formula  space group  case  functional  result  experimental value
orthorhombic PtSn4  Ccce  (001) face, 12.8-Å-thick slab  GGA-PBEsol  E_vac − EF 4.3 eV  PtSn4 (orthorhombic PtSn4, Ccce): work function = 4.7 eV (film, (010) face, photoemission secondary electron cut-off)
orthorhombic Ga3AsSb2  Imm2  (010) face, 6.4-Å-thick slab  GGA-PBE  EA 4.6 eV  -
rhombohedral LaCrO3  R-3c  gallium on the chromium site, 1 out of 8  revPBE  total spin moment ms of the cell 3 Bohr magnetons; largest local magnetic moment (spin contribution) 2.217 Bohr magnetons  -
ferroelectric LiTaO3  -  -  PBE0@PBE  calculated direct band gap 6.356 eV  smallest direct gap = 4.9 eV (298 K)